Calculated properties

Crystal; Space group; Case; Functional; Remark; Result; observed
NiPtFeMn; Pmmm, #47; -; DFT-PBEsol; doubtful: it includes the strain energy of another functional's geometry; formation energy from the elements -0.07 eV per atom; -
PbSrF2I2; R-3m; -; DFT-PBEsol; -; atomic volume 28.9 Å³ per atom; -
vacancy-ordered double perovskite potassium hexachlorostannate(IV); Fm-3m, #225; -; DFT-PBE; -; formation energy from the elements -1.48 eV per atom; formation enthalpy -1518 kJ/mol (single crystal, 298 K)
NiPdPt2Si4; Pm, #6; at a pressure of 12 GPa; DFT-PBE; -; "unit-cell edge length a 5.424 angstrom; length of lattice vector b 3.444 angstrom; unit-cell parameter c 5.852 angstrom; ρ_calc 10.14 g/cm³; average nearest-neighbour interatomic distance 2.359 angstrom; minimum first-shell distance around Pt 2.348 angstrom"; -
Al2CuIr; P4/mmm, #123; -3% (100) biaxial strain; DFT (r2SCAN); -; theoretical bandgap 0.00 eV; -
Mn2AsPS6; -; ultrathin sheet; DFT (LDA); -; magnetic moment per atom 0.80 μ_B/atom; -
Ni4SrAs6; C2/c, #15; -; DFT-PBE; -; magnetic moment per atom 0.00 μ_B/atom; -
Ga2AuCuSe4; I-4, #82; -; DFT-PBEsol; -; atomic volume 23.0 Å³ per atom; -
HfZrS4; -; sheet, +6% biaxial strain in its plane; DFT-PBEsol; -; theoretical lowest direct bandgap 1.638 eV; -
AlGa4InN6; Cm, #8; -; SevenNet-l3i5 (machine-learned potential); -; Debye temperature ΘD from the average sound velocity 558.6 K; -
B1 rubidium fluoride; -; -; DFT-PBE; -; atomic volume 23.7 Å³ per atom; volume 22.43 Å³/atom (diffraction)
Al2NiCo; P4/mmm, #123; -3.6% (110) biaxial strain; DFT-PBE; doubtful; "density of states within about 0.2 eV of the Fermi energy 0.519 states/eV per atom; strain energy Es 6.727 meV/atom"; -